First-principles data

Formula, Space group, System, Theory, Remark, Result, lab value
Ta2TiCN2, Pm, "B_C center, 25% B", DFT (r2SCAN), -, electronic density of states near the Fermi level (within about 0.4 eV) 0.380 states/eV per atom, -
Mn5Si3-type Ti5Si3, -, -, DFT (r2SCAN), -, electronic density of states near the Fermi level (within about 0.4 eV) 0.616 states/eV per atom, -
CsMgCl3, -, "thin (11-20)-oriented layer, about 7 Å thick (on the ordered crystal's own axes), with I for the outermost Cl", DFT (PBE), -, ionisation energy 5.96 eV, -
Zn3SSeTe, Cm, -, DFT-LDA, doubtful, harmonic average of the effective mass of holes over crystal directions 0.202 m_0, -
CuGaS2 (11-20) surface, P3m1, 5.7 Å film, DFT (PBE), -, surface energy per unit area 0.26 J m-2, -
Cs2Mg2Br3I3, P-6m2, "neutral V_Cs center (site 1 of 2), 30-atom cell", DFT (PBEsol), doubtful, net magnetic moment of the simulation cell (spin only) 0.128 μ_B; max. atomic spin moment m_s 0.009 μ_B, -
1T-TaS2, -, -, rev-vdW-DF2, -, average volume per atom 19.1 A^3/atom, TaS2 (Fmm2): volume = 35.06 Å³/atom (diffraction)
V3Si4As2, C222, -, PET-MAD-S 1.6 (machine-learned potential), -, lowest optical phonon frequency at Γ (imaginary shown as negative) 150.5 cm-1, -
PtPdSi, I-4m2, "neutral Pt_Si center, under +3% of biaxial strain in the (001) plane, 24-atom cell", DFT (PBE), -, electronic density of states near the Fermi level (within about 0.4 eV) 0.427 states/eV per atom, -
1T-PtSe2, P-3m1, "two-dimensional (2D) nanosheet, 2 layers", DFT-LDA, -, ionisation energy 5.16 eV, -
LuNbSe6, Pm, -, vdW-DF-C09, doubtful: it includes the strain energy of another functional's geometry, formation energy from the elements -0.90 eV atom⁻¹, -
PbSnO2, Pmm2, "two-dimensional (2D) nanosheet, 2 layers", rVV10, doubtful, ionisation energy 4.60 eV, -
In2Ga2AlP5, Cm, -, DFT (PBEsol), doubtful, electron effective mass 0.11 m_0, -
Ca2SbCl, P3m1, -, DFT (PBEsol), doubtful, harmonic average of the effective mass of holes over crystal directions 0.786 m_0, -
BiInSe3, R3m, "two-dimensional (2D) nanosheet, 1 layer", PBE+D3(BJ), doubtful, ionisation energy 6.08 eV, -
Hf2TiN3 (001) surface, Immm, 14.0 Å film, DFT (PBEsol), -, electronic density of states near the Fermi level (within about 0.2 eV) 0.492 states/eV per atom, -
α-HGaO2, Pnma, "(010) surface, 4.5 Å film", DFT (PBE), doubtful: it includes the strain energy of another functional's geometry, surface energy per unit area 1.22 J m-2, -
Si6C4SnGe, P1, -, DFT (r2SCAN), doubtful: the cell and its end members may not have kept one structure, ΔH_mix relative to Si3C2Ge (P21) and Si3C2Sn (P21) 19.94 meV per atom, -
vacancy-ordered double perovskite Cs2PtCl6, Fm-3m, -, DFT (PBEsol), -, ε_s 5.6, -
TaNb2N3, P-6m2, "neutral V_N center (next to 6 Nb), 24-atom cell", DFT (PBE), -, electronic density of states near the Fermi level (within about 0.4 eV) 0.291 states/eV per atom, -
Mg2OsH6 (111) surface, Fm-3m, 7.6 Å film, SCAN, -, EA 1.66 eV, -
CaMgSi, -, "(010) film, about 9 Å thick", DFT (PBEsol), -, theoretical electronic band gap 0.30 eV, -
BaSrTiSnO6, F-43m, -, DFT (PBEsol), -, average volume per atom 13.0 A^3/atom, -
cubic ReO3, -, "neutral V_Re center, 32-atom cell", DFT (r2SCAN), doubtful, electronic density of states near the Fermi level (within about 0.4 eV) 0.268 states/eV per atom, -